First-principles data

compound, symmetry, system, method, result, experiment
ordered ZnS0.5Se0.5, "R3m, no. 160", -, rSCAN, hole mass (harmonic mean over directions) 0.331 m_e, -
CrTaN2, "P4/mmm, no. 123", "spin-polarized, FM", PBE, volume 10.0 Å³ per atom, -
B1 LiCl, -, -, r2SCAN, volume 16.7 Å³ per atom, volume = 17.00 Å³/atom (diffraction)
Co4GeSi3, R3, at 5 GPa, PBE, change in volume -2.258 %, -
Ni3S2, "R32, no. 155", "(11-20) in-plane biaxial strain of +3.6%, no out-of-plane cell relaxation", PBE, theoretical band gap 0.00 eV, "unstrained Ni3S2 (R32): band gap = 0 eV (a metal, no gap)"
FeNi3, "Cmmm, no. 65", lattice fixed to that of PdNi3, PBEsol, mean distance to the nearest neighbour 2.532 Å; mean distance from the Fe site to its 12 nearest neighbours 2.539 Å, -
BaNiF4, "Cmc21, no. 36", -0.75% [100] uniaxial strain, PBEsol, volume 14.2 Å³ per atom, "unstrained BaNiF4 (Cmc21): volume = 14.59 Å³/atom (296 K, diffraction)"
AsGa2AlN4, "P-4m2, no. 115", -, LDA, volume 11.8 Å³ per atom, -